{"formula": "FeCo2", "sg": "No. 187", "case": "(11-20) facet, 6.1 Å slab", "xc": "DFT-PBEsol", "density of states within about 0.2 eV of the Fermi level [states/eV per atom]": 0.971, "spin polarisation near the Fermi level [%]": -63.90, "largest spin moment on one atom [μB]": 2.845}
{"formula": "YCl", "sg": "No. 166", "xc": "DFT (LDA)", "density of states within about 0.2 eV of the Fermi level [states/eV per atom]": 1.504, "mean Fermi velocity [10⁵ m/s]": 0.895}
{"formula": "GaAlO3", "sg": "No. 161", "case": "Pb-for-Al substitution, 1 of 8 replaced", "experiment": "GaAlO3 (alloy, R-3c): band gap = 6.45 eV (film, XPS energy-loss onset)", "xc": "DFT-r2SCAN", "computed widest gap near the Fermi level [eV]": 2.206, "computed gap between filled and empty levels [eV]": 0.231}
{"formula": "Sc3InN4", "sg": "No. 65", "xc": "GW (G0W0@PBE)", "computed band gap [eV]": 1.72}